ordered PbTe0.75Se0.25 (No. 221) (+2% uniaxial deformation along [110], cell otherwise fixed) was studied in DFT (PBEsol), where its strain energy per atom equals 2.959 meV/atom and its uniaxial stress (tension positive) equals 1.551 GPa.
HgCdSSe (No. 160) (-4.5% biaxial strain parallel to (0001), zero out-of-plane strain) was studied in vdW-DF-cx, where its strain energy per atom equals 50.98 meV/atom and its average in-plane stress (tensile positive) equals -7.389 GPa.
ordered HgSe0.2Te0.8 (No. 160) was studied in PET-OMAD-S (machine-learned potential), where its C44 equals 9.70 GPa, its ν_VRH equals 0.377, its polycrystalline longitudinal sound velocity equals 2.687 km/s, its polycrystalline shear wave velocity equals 1.193 km/s and its Debye temperature from elastic constants equals 124.3 K.
Within DFT (LDA), a sheet of C (+1% biaxial strain in its plane) is found to have a workfunction of 4.57 eV.
In3Sc2YN6 (No. 99) (P4mm ordering, 0% unlike pairs) was studied in DFT (r2SCAN), where its energy measured from that of the P4mm ordering with an unlike-pair fraction of 40% equals -9.155 meV/atom.
IrSi (No. 216) (at 12 GPa) was studied in SevenNet-0 (machine-learned potential), where its volume per atom equals 18.3 Å3/atom. Experimentally, IrSi (Pnma) at ambient pressure has a volume of 13.99 Å³/atom (diffraction).
Within PBE+D3(BJ), ordered Mg0.5Zn0.5O (No. 38) (remark: doubtful: it includes the strain energy of another functional's geometry) is found to have a ΔHf of -2.03 eV atom⁻¹.
Within DFT (r2SCAN), Ni2Al3 (No. 166) (uniaxially strained by +2% along [0001]) is found to have an electronic density of states near the Fermi level (within about 0.2 eV) of 0.624 states/eV per atom.
PtTe2 (P-3m1) was studied in PBE+D3(BJ), where its lowest optical phonon frequency at Γ (imaginary shown as negative) equals 104.7 1/cm.
MgSn3O4 (Cm) (-1.2% uniaxial strain along [001]) was studied in PBE+D3(BJ), where its average transverse strain equals 0.182 %.
ordered Ga0.5Al0.5As (No. 156) was studied in GW (G0W0@PBE), where its theoretical electronic band gap equals 1.54 eV.
hcp Ru (biaxial ε∥ = +3%, (10-10) plane) was studied in PET-OMAD-S (machine-learned potential) (remark: without LO-TO splitting), where its highest-frequency Γ mode without LO–TO splitting equals 196 1/cm.
Within PET-MAD-S 1.6 (machine-learned potential), Mo2TiNb (No. 225) is found to have a volume per atom of 16.5 Å3/atom.
Within SCAN, ScNbO4 (P-4m2) is found to have a volume per atom of 10.5 Å3/atom.
Within PET-OMat-S+D3(BJ) (machine-learned potential), Sb2Te3 (No. 166) (biaxial ε∥ = +2%, (0001) plane) is found to have a volume per atom of 31.9 Å3/atom. Experimentally, unstrained Sb2Te3 (R-3m) has a volume of 31.97 Å³/atom (302 K, diffraction).
ordered NiSn0.75Si0.25 (No. 6) was studied in MACE-MPA-0 (machine-learned potential), where its lowest optical phonon frequency at Γ (imaginary shown as negative) equals 82.98 1/cm.